{"formula": "orthorhombic NaGeB3", "sg": "#58", "xc": "DFT (r2SCAN)", "total magnetic moment per atom [μ_B/atom]": 0.00}
{"formula": "hexagonal Rb2CsAs", "sg": "#186", "xc": "r2SCAN+rVV10", "total magnetic moment per atom [μ_B/atom]": 0.00}
{"formula": "ZrS2", "sg": "P42/nmc", "xc": "optB86b-vdW", "density ρ [g/cm³]": 3.10, "energy above the convex hull of competing phases [meV/atom]": 376, "experimental value": "ZrS2 (hexagonal, P-3m1): density = 3.87 g/cm³"}
{"formula": "monoclinic TlRb2CsSe2", "sg": "#11", "xc": "r2SCAN+rVV10", "modulus of rigidity [GPa]": 6, "Young's modulus (Y) [GPa]": 17}
{"formula": "monoclinic caesium tin chloride", "xc": "r2SCAN+rVV10", "formation enthalpy [eV atom⁻¹]": -1.72}
{"formula": "tetragonal lanthanum tetraboride (LaB4)", "sg": "#127", "xc": "DFT (PBE)", "cell volume per atom [A^3/atom]": 11.2, "experimental value": "volume = 11.21 Å³/atom (diffraction)"}
{"formula": "La3Cr2N6", "sg": "I4/mmm", "xc": "DFT (r2SCAN)", "total magnetic moment per atom [μ_B/atom]": 0.00}
{"formula": "tetragonal Cu2KTe2", "sg": "#139", "xc": "DFT (r2SCAN)", "cell volume per atom [A^3/atom]": 25.8}
{"formula": "orthorhombic NiCo2GdB2", "sg": "#65", "xc": "DFT (r2SCAN)", "total magnetic moment per atom [μ_B/atom]": 1.18}
{"formula": "LaHfF7", "sg": "P21/m", "xc": "DFT (r2SCAN)", "total magnetic moment per atom [μ_B/atom]": 0.00}
{"formula": "α-gadolinium metaborate", "xc": "DFT (PBE)", "cell volume per atom [A^3/atom]": 10.2, "experimental value": "volume = 9.81 Å³/atom (diffraction)"}
{"formula": "cubic Si3As4S12", "sg": "#215", "xc": "DFT (r2SCAN)", "density ρ [g/cm³]": 1.60, "atomisation energy per atom [eV atom⁻¹]": 3.45}
{"formula": "hexagonal TaSc2LiC2", "sg": "#194", "xc": "DFT (r2SCAN)", "total magnetic moment per atom [μ_B/atom]": 0.14}
{"formula": "CuZr2S4", "sg": "Fd-3m", "case": "element: Cu", "xc": "PBEsol, harmonic", "softest optical mode frequency at q = 0 in GGA-PBEsol (negative if unstable) [cm^-1]": 88, "PBEsol maximum zone-center phonon frequency without the nonanalytic term [cm^-1]": 386, "PBEsol frequency of the softest cell-doubling mode (negative values denote imaginary modes) [cm^-1]": 55, "PBEsol frequency of the most unstable phonon mode (negative, or 0 if no mode is unstable) [cm^-1]": 0, "upper edge of the PBEsol phonon spectrum [cm^-1]": 391, "centroid of the PBEsol phonon density of states [cm^-1]": 213}
{"formula": "Cr3Si-type AlMo3", "xc": "DFT (PBE)", "calculated bandgap energy [eV]": 0.00, "experimental value": "band gap = 0 eV (A15, a metal, no gap)"}
{"formula": "tetragonal PdRb2S6", "sg": "#84", "xc": "r2SCAN+rVV10", "total magnetic moment per atom [μ_B/atom]": 0.00}
{"formula": "hexagonal K2PoO3", "sg": "#173", "xc": "DFT (r2SCAN)", "density ρ [g/cm³]": 4.61, "energy above the convex hull of competing phases [meV/atom]": 51, "atomisation energy per atom [eV atom⁻¹]": 3.51}
{"formula": "rhombohedral MnTcB2O6", "sg": "#148", "xc": "r2SCAN+U", "total magnetic moment per atom [μ_B/atom]": 0.20}
{"formula": "cubic Rh6Ti2B", "sg": "#225", "xc": "DFT (PBE)", "incompressibility [GPa]": 231}
{"formula": "triclinic diphosphorus tetrabromide (P2Br4)", "sg": "#2", "xc": "r2SCAN+D4", "density ρ [g/cm³]": 3.34, "energy above the convex hull of competing phases [meV/atom]": 18}
{"formula": "monoclinic Bi2AuAg2K3", "sg": "#12", "xc": "r2SCAN+rVV10", "modulus of rigidity [GPa]": 12, "Young's modulus (Y) [GPa]": 31}
{"formula": "triclinic Tl3Li5Br12", "sg": "#2", "xc": "hybrid DFT (HSE06)", "calculated bandgap energy [eV]": 2.36}
{"formula": "hexagonal BeTiSi", "sg": "#194", "xc": "DFT (r2SCAN)", "cell volume per atom [A^3/atom]": 12.6}
{"formula": "orthorhombic Pb5Ba3", "sg": "#63", "xc": "DFT (PBE)", "cell volume per atom [A^3/atom]": 38.0, "experimental value": "volume = 35.91 Å³/atom (diffraction)"}
{"formula": "orthorhombic V2HfS4", "sg": "#53", "xc": "DFT (r2SCAN)", "maximum atomic magnetic moment μ_max [μB]": 2.13, "μ_0M_s [T]": 0.00, "magnetic energy difference ΔE = E_other − E_FM (lowest-energy other order) [meV per magnetic atom]": -277}
{"formula": "trigonal CeRb2Cl6", "sg": "#164", "xc": "DD-r2SCANH with spin-orbit coupling", "calculated bandgap energy [eV]": 4.62}
{"formula": "rhombohedral Ni2La9Te8", "sg": "#166", "xc": "DFT (r2SCAN)", "density ρ [g/cm³]": 6.56, "energy above the convex hull of competing phases [meV/atom]": 23, "atomisation energy per atom [eV atom⁻¹]": 4.87, "total density of states (TDOS) at E_F [per eV per atom]": 0.65}
{"formula": "tetragonal Ta2SrTl2O7", "sg": "#139", "xc": "r2SCAN+rVV10", "total magnetic moment per atom [μ_B/atom]": 0.00}
{"formula": "orthorhombic NiCoMg", "sg": "#74", "xc": "DFT (r2SCAN)", "formation enthalpy [eV atom⁻¹]": -0.07}
{"formula": "monoclinic stannous monofluorophosphate (SnPO3F)", "sg": "#9", "xc": "r2SCAN+rVV10", "calculated ΔE (lowest direct gap − fundamental gap, free-standing 1L) [eV]": 0.00, "IP of the freestanding monolayer [eV]": 6.93, "vacuum-level shift from one side of a freestanding layer to the other [eV]": 0.00, "calculated band gap shift of the free-standing single layer relative to the bulk [eV]": 0.44, "isolated-layer net areal moment density m/A [μB per nm²]": 0}
{"formula": "K2CrO4", "sg": "C2/m", "xc": "DFT (r2SCAN)", "remark": "the crystal is unstable", "reaction energy for O2 evolution [eV per molecule]": 4.97}
{"formula": "orthorhombic AlGaLi2O4", "sg": "#31", "xc": "hybrid DFT (HSE06)", "calculated bandgap energy [eV]": 5.73}